Calculated properties

PET-OMAD-S (machine-learned potential) run on Al3 Ru4 Ta1 (P4/mmm, tetragonal) finished: volume = 13.7 Å³/atom
r²SCAN run on LaOs4As12 (Im-3), -2.4% uniaxial strain along [111] finished: theoretical band gap = 0.00 eV; vs experiment: unstrained LaOs4As12 (Im-3): band gap 0 eV (a metal, no gap)
PBEsol run on Cu1 Nb1 Pt1 W1 (Pmm2, orthorhombic), under 8 GPa pressure finished: volume = 14.4 Å³/atom
HSE06 run on Os3 P6 Sb2 W1 (Cm, monoclinic) (remark: doubtful: it includes the strain energy of another functional's geometry) finished: energy of formation = -0.04 eV/atom